Calculated properties

| Formula | Space group | Method | Result | measured |
|---|---|---|---|---|
| monoclinic Li2Cd5 | C2/c | phonons alone in r2SCAN, at 300 K | r2SCAN electron mean free path at 300 K, including any spin-orbit correction 12.9 nm; ρ_ph(300 K) from r2SCAN with any SOC correction 11.08 uOhm cm | - |
| orthorhombic VIr5 | Cmmm | the Boltzmann equation for a metal (on r2SCAN's electron-phonon coupling, with PBEsol's spin-orbit correction) | r2SCAN electron mean free path at 300 K, including any spin-orbit correction 7.0 nm; ρ_ph(300 K) from r2SCAN with any SOC correction 16.41 uOhm cm; r2SCAN resistivity of a square wire of width 8 nm at 300 K, including any spin-orbit correction 22.3 uOhm cm; Drude relaxation time at 300 K (r2SCAN, with any spin-orbit correction) 11.4 fs; resistivity anisotropy ρ_max/ρ_min 2.62; ρ_el-ph (T = 300 K, lowest-resistivity direction) 12.07 uOhm cm | - |
| Ca4CdTl3 | I4/mmm | the Boltzmann equation for a metal (on r2SCAN's electron-phonon coupling, with PBEsol's spin-orbit correction) | r2SCAN electron mean free path at 300 K, including any spin-orbit correction 5.5 nm; ρ_ph(300 K) from r2SCAN with any SOC correction 35.41 uOhm cm; r2SCAN resistivity of a square wire of width 8 nm at 300 K, including any spin-orbit correction 39.7 uOhm cm; Drude relaxation time at 300 K (r2SCAN, with any spin-orbit correction) 6.5 fs; resistivity anisotropy ρ_max/ρ_min 1.33; ρ_el-ph (T = 300 K, lowest-resistivity direction) 29.49 uOhm cm | - |
| trigonal divanadium carbide (V2C) | P-3m1 | phonons alone in r2SCAN, at 300 K | r2SCAN electron mean free path at 300 K, including any spin-orbit correction 10.6 nm; ρ_ph(300 K) from r2SCAN with any SOC correction 24.14 uOhm cm | - |
| Nb3Se4 | P63/m | phonons alone in r2SCAN, at 300 K | r2SCAN electron mean free path at 300 K, including any spin-orbit correction 1.3 nm; ρ_ph(300 K) from r2SCAN with any SOC correction 393.27 uOhm cm | - |
| tetragonal Sc2BC2 | I4/mmm | phonons alone in r2SCAN, at 300 K | r2SCAN electron mean free path at 300 K, including any spin-orbit correction 8.0 nm; ρ_ph(300 K) from r2SCAN with any SOC correction 20.25 uOhm cm | - |
| K3Au7 | Cmmm | the Boltzmann equation for a metal (on r2SCAN's electron-phonon coupling, with PBEsol's spin-orbit correction) | r2SCAN electron mean free path at 300 K, including any spin-orbit correction 10.7 nm; ρ_ph(300 K) from r2SCAN with any SOC correction 34.08 uOhm cm; r2SCAN resistivity of a square wire of width 8 nm at 300 K, including any spin-orbit correction 34.7 uOhm cm; Drude relaxation time at 300 K (r2SCAN, with any spin-orbit correction) 12.9 fs; resistivity anisotropy ρ_max/ρ_min 3.82; ρ_el-ph (T = 300 K, lowest-resistivity direction) 18.97 uOhm cm | - |
| orthorhombic BaPd2Al | Pmmn | phonons alone in r2SCAN, at 300 K | r2SCAN electron mean free path at 300 K, including any spin-orbit correction 13.4 nm; phonon-limited electrical resistivity at 300 K 15.54 uOhm cm | - |
| Ni3Si | Pm-3m | phonons alone in r2SCAN, at 300 K | r2SCAN electron mean free path at 300 K, including any spin-orbit correction 9.5 nm; ρ_ph(300 K) from r2SCAN with any SOC correction 36.35 uOhm cm | - |
| orthorhombic Sc4As3S | Cmmm | phonons alone in r2SCAN, at 300 K | r2SCAN electron mean free path at 300 K, including any spin-orbit correction 13.9 nm; phonon-limited electrical resistivity at 300 K 16.65 uOhm cm | - |
| hexagonal Cu6ZnGe | P-6m2 | phonons alone in r2SCAN, at 300 K | r2SCAN electron mean free path at 300 K, including any spin-orbit correction 14.0 nm; ρ_ph(300 K) from r2SCAN with any SOC correction 7.04 uOhm cm | - |
| trigonal ScHf2N3 | P-3m1 | the Boltzmann equation for a metal (on r2SCAN's electron-phonon coupling, with PBEsol's spin-orbit correction) | r2SCAN electron mean free path at 300 K, including any spin-orbit correction 6.7 nm; ρ_ph(300 K) from r2SCAN with any SOC correction 15.08 uOhm cm; r2SCAN resistivity of a square wire of width 8 nm at 300 K, including any spin-orbit correction 24.9 uOhm cm; Drude relaxation time at 300 K (r2SCAN, with any spin-orbit correction) 6.5 fs; resistivity anisotropy ρ_max/ρ_min 1.14; ρ_el-ph (T = 300 K, lowest-resistivity direction) 14.47 uOhm cm | - |
| trigonal Li3Pd4Cu2 | P-3m1 | phonons alone in r2SCAN, at 300 K | r2SCAN electron mean free path at 300 K, including any spin-orbit correction 22.9 nm; ρ_ph(300 K) from r2SCAN with any SOC correction 7.03 uOhm cm | - |
| HfSn2 | P6222 | the Boltzmann equation for a metal (on r2SCAN's electron-phonon coupling, with PBEsol's spin-orbit correction) | r2SCAN electron mean free path at 300 K, including any spin-orbit correction 8.6 nm; ρ_ph(300 K) from r2SCAN with any SOC correction 20.82 uOhm cm; r2SCAN resistivity of a square wire of width 8 nm at 300 K, including any spin-orbit correction 36.7 uOhm cm; Drude relaxation time at 300 K (r2SCAN, with any spin-orbit correction) 11.1 fs; resistivity anisotropy ρ_max/ρ_min (r2SCAN, with any spin-orbit correction) 1.13; electrical resistivity due to phonon scattering at 300 K in the direction of highest conductivity (r²SCAN plus any spin-orbit coupling correction) 20.00 uOhm cm | - |
| hexagonal Ti4SiN3 | P63/mmc | phonons alone in r2SCAN, at 300 K | r2SCAN electron mean free path at 300 K, including any spin-orbit correction 3.4 nm; phonon-limited electrical resistivity at 300 K 36.89 uOhm cm | - |
| tetragonal Hf2TaGe2 | P4/mbm | the Boltzmann equation for a metal (on r2SCAN's electron-phonon coupling, with PBEsol's spin-orbit correction) | r2SCAN electron mean free path at 300 K, including any spin-orbit correction 10.0 nm; phonon-limited electrical resistivity at 300 K 22.03 uOhm cm; r2SCAN resistivity of a square wire of width 8 nm at 300 K, including any spin-orbit correction 50.3 uOhm cm; Drude relaxation time at 300 K (r2SCAN, with any spin-orbit correction) 18.2 fs; resistivity anisotropy ρ_max/ρ_min (r2SCAN, with any spin-orbit correction) 1.17; electrical resistivity due to phonon scattering at 300 K in the direction of highest conductivity (r²SCAN plus any spin-orbit coupling correction) 20.98 uOhm cm | - |
| ZrTaNi6 | P-6m2 | the Boltzmann equation for a metal (on r2SCAN's electron-phonon coupling, with PBEsol's spin-orbit correction) | r2SCAN electron mean free path at 300 K, including any spin-orbit correction 10.7 nm; ρ_ph(300 K) from r2SCAN with any SOC correction 25.65 uOhm cm; r2SCAN resistivity of a square wire of width 8 nm at 300 K, including any spin-orbit correction 29.4 uOhm cm; Drude relaxation time at 300 K 20.7 fs; resistivity anisotropy ρ_max/ρ_min (r2SCAN, with any spin-orbit correction) 1.98; electrical resistivity due to phonon scattering at 300 K in the direction of highest conductivity (r²SCAN plus any spin-orbit coupling correction) 17.21 uOhm cm | - |
| rhombohedral CsGa7 | R-3m | phonons alone in r2SCAN, at 300 K | r2SCAN electron mean free path at 300 K, including any spin-orbit correction 10.0 nm; ρ_ph(300 K) from r2SCAN with any SOC correction 100.45 uOhm cm | - |
| La4GeS3 | I4/mmm | phonons alone in r2SCAN, at 300 K | r2SCAN electron mean free path at 300 K, including any spin-orbit correction 8.8 nm; ρ_ph(300 K) from r2SCAN with any SOC correction 24.73 uOhm cm | - |
| Ba2Nb5O9 | P4/mmm | phonons alone in r2SCAN, at 300 K | r2SCAN electron mean free path at 300 K, including any spin-orbit correction 14.1 nm; phonon-limited electrical resistivity at 300 K 23.87 uOhm cm | - |
| Ti2ReB2 | P4/mbm | the Boltzmann equation for a metal (on r2SCAN's electron-phonon coupling, with PBEsol's spin-orbit correction) | r2SCAN electron mean free path at 300 K, including any spin-orbit correction 16.9 nm; ρ_ph(300 K) from r2SCAN with any SOC correction 12.90 uOhm cm; r2SCAN resistivity of a square wire of width 8 nm at 300 K, including any spin-orbit correction 20.5 uOhm cm; Drude relaxation time at 300 K 26.5 fs; resistivity anisotropy ρ_max/ρ_min (r2SCAN, with any spin-orbit correction) 2.98; electrical resistivity due to phonon scattering at 300 K in the direction of highest conductivity (r²SCAN plus any spin-orbit coupling correction) 7.19 uOhm cm | - |
| orthorhombic CaPtIn2 | Cmcm | the Boltzmann equation for a metal (on r2SCAN's electron-phonon coupling, with PBEsol's spin-orbit correction) | r2SCAN electron mean free path at 300 K, including any spin-orbit correction 10.5 nm; ρ_ph(300 K) from r2SCAN with any SOC correction 17.18 uOhm cm; r2SCAN resistivity of a square wire of width 8 nm at 300 K, including any spin-orbit correction 28.8 uOhm cm; Drude relaxation time at 300 K 13.7 fs; resistivity anisotropy ρ_max/ρ_min (r2SCAN, with any spin-orbit correction) 2.06; electrical resistivity due to phonon scattering at 300 K in the direction of highest conductivity (r²SCAN plus any spin-orbit coupling correction) 13.43 uOhm cm | - |
| monoclinic Sc5ZrN4 | C2/m | phonons alone in r2SCAN, at 300 K | r2SCAN electron mean free path at 300 K, including any spin-orbit correction 7.7 nm; ρ_ph(300 K) from r2SCAN with any SOC correction 35.30 uOhm cm | - |
| Zr3CuO | Cmcm | phonons alone in r2SCAN, at 300 K | r2SCAN electron mean free path at 300 K, including any spin-orbit correction 2.3 nm; ρ_ph(300 K) from r2SCAN with any SOC correction 91.73 uOhm cm | - |
| ScZr2Sb | Cmcm | the Boltzmann equation for a metal (on r2SCAN's electron-phonon coupling, with PBEsol's spin-orbit correction) | r2SCAN electron mean free path at 300 K, including any spin-orbit correction 3.0 nm; phonon-limited electrical resistivity at 300 K 76.21 uOhm cm; r2SCAN resistivity of a square wire of width 8 nm at 300 K, including any spin-orbit correction 79.9 uOhm cm; Drude relaxation time at 300 K (r2SCAN, with any spin-orbit correction) 9.4 fs; resistivity anisotropy ρ_max/ρ_min (r2SCAN, with any spin-orbit correction) 1.62; electrical resistivity due to phonon scattering at 300 K in the direction of highest conductivity (r²SCAN plus any spin-orbit coupling correction) 63.57 uOhm cm | - |
| hexagonal SrAg5 | P6/mmm | phonons alone in r2SCAN, at 300 K | r2SCAN electron mean free path at 300 K, including any spin-orbit correction 16.3 nm; phonon-limited electrical resistivity at 300 K 7.53 uOhm cm | - |
| trigonal Ca2RhZn6 | P-3m1 | phonons alone in r2SCAN, at 300 K | r2SCAN electron mean free path at 300 K, including any spin-orbit correction 7.1 nm; phonon-limited electrical resistivity at 300 K 22.89 uOhm cm | - |
| tetragonal ScTe4 | P4/mcc | the Boltzmann equation for a metal (on r2SCAN's electron-phonon coupling, with PBEsol's spin-orbit correction) | r2SCAN electron mean free path at 300 K, including any spin-orbit correction 3.6 nm; ρ_ph(300 K) from r2SCAN with any SOC correction 93.05 uOhm cm; r2SCAN resistivity of a square wire of width 8 nm at 300 K, including any spin-orbit correction 84.4 uOhm cm; Drude relaxation time at 300 K (r2SCAN, with any spin-orbit correction) 6.4 fs; resistivity anisotropy ρ_max/ρ_min 24.89; ρ_el-ph (T = 300 K, lowest-resistivity direction) 63.28 uOhm cm | - |
| AlB2-type vanadium diboride | P6/mmm | phonons alone in r2SCAN, at 300 K | r2SCAN electron mean free path at 300 K, including any spin-orbit correction 9.6 nm; phonon-limited electrical resistivity at 300 K 8.04 uOhm cm | resistivity = 13 μΩ cm (295 K, handbook value) |
| Sc2ZrN3 | Immm | phonons alone in r2SCAN, at 300 K | r2SCAN electron mean free path at 300 K, including any spin-orbit correction 12.9 nm; ρ_ph(300 K) from r2SCAN with any SOC correction 11.18 uOhm cm | - |
| tetragonal SrPd4Si2 | P42/mnm | phonons alone in r2SCAN, at 300 K | r2SCAN electron mean free path at 300 K, including any spin-orbit correction 5.6 nm; ρ_ph(300 K) from r2SCAN with any SOC correction 26.91 uOhm cm | - |
| hexagonal CaLuHg6 | P-6m2 | the Boltzmann equation for a metal (on r2SCAN's electron-phonon coupling, with PBEsol's spin-orbit correction) | r2SCAN electron mean free path at 300 K, including any spin-orbit correction 4.6 nm; phonon-limited electrical resistivity at 300 K 34.45 uOhm cm; r2SCAN resistivity of a square wire of width 8 nm at 300 K, including any spin-orbit correction 47.8 uOhm cm; Drude relaxation time at 300 K (r2SCAN, with any spin-orbit correction) 5.2 fs; resistivity anisotropy ρ_max/ρ_min (r2SCAN, with any spin-orbit correction) 1.10; electrical resistivity due to phonon scattering at 300 K in the direction of highest conductivity (r²SCAN plus any spin-orbit coupling correction) 33.40 uOhm cm | - |